According to r2SCAN, Sr₂TiSnO₆ [I4/m] (under 6 GPa pressure) (remark: doubtful) has a conduction-band effective mass of 0.77 m0. According to LDA, GeFCl [P4/nmm] has an orientationally averaged effective hole mass (harmonic average) of 0.660 m0. According to PBE, wurtzite zinc monoselenide [P6₃mc] (uniaxial [0001] strain of -0.8%) has a strain averaged over the two transverse directions of 0.187 %. According to r2SCAN, SnGe2Si2 [Cm] (+0.5% biaxial strain in the (001) plane) has a lattice parameter along the a axis of 13.52 Å, a unit cell dimension b of 4.084 Å, a unit cell dimension c of 9.968 Å, a D_calc of 4.441 g/cc, an avg. NN distance r_NN of 2.435 Å and a shortest bond length from Ge to its first coordination sphere of 2.395 Å. At the PBEsol level, delafossite CuInO2 [R-3m] shows a D_calc of 6.445 g/cc, an avg. NN distance r_NN of 1.911 Å, a lattice parameter along the a axis of 3.297 Å, a unit cell dimension c of 17.27 Å and a mean Cu-site bond distance (CN = 2) of 1.823 Å. In the lab, it shows a = 3.29, c = 17.39 Å (3-layer polytype, powder). At the PBE level, Ca5As3H [P63/mcm] (+2% biaxial strain in the (0001) plane, other dimensions held) shows an orientationally averaged effective hole mass (harmonic average) of 0.208 m0, an E_strained − E_unstrained of 7.837 meV/atom and an average in-plane normal stress (+ tensile, − compressive) of 2.666 GPa. According to PBEsol, gamma-tungstia has a cell volume per atom of 13.7 Å³/atom. Experimentally, WO3 (P21/c) has a volume of 13.24 Å³/atom (diffraction). At the r2SCAN level, ordered Ge₀.₇₅Si₀.₂₅O₂ [C2] shows an orientationally averaged effective hole mass (harmonic average) of 2.693 m0. At the PBE level, AuGaSe₂ [P3m1] (remark: doubtful) shows an average band velocity magnitude at E_F of 2.896 10⁵ m/s. At the PBEsol level, Zn2STe [P-4m2] (remark: without LO-TO splitting) shows an ω_max(Γ) of 266 cm^-1. At the r2SCAN level, CuIn [P3m1] shows a D(E) averaged from about 0.2 eV below to about 0.2 eV above E_F of 0.347 states/eV per atom and an average band velocity magnitude at E_F of 9.284 10⁵ m/s. At the PBEsol level, MoSiC₂ [P4̄m2] shows a D_calc of 5.300 g/cc, an avg. NN distance r_NN of 1.934 Å, a lattice parameter along the a axis of 3.117 Å, a unit cell dimension c of 4.774 Å and a mean Mo-site bond distance (CN = 4) of 2.026 Å. According to rSCAN, LuAlO₃ (lutetium orthoaluminate) [R3c] ((0001) in-plane biaxial strain of +1.6%, no out-of-plane cell relaxation) has a conduction-band effective mass of 0.39 m0. According to PBE, NiAgAl₃ [P3m1] has a D(E) averaged from about 0.4 eV below to about 0.4 eV above E_F of 0.238 states/eV per atom. According to PBE, Sn₃N₄ (tritin tetranitride) [P31c] has a cell volume per atom of 17.7 Å³/atom. At the PBE level, rock-salt potassium bromide [Fm3̄m] shows an orientationally averaged effective hole mass (harmonic average) of 1.358 m0.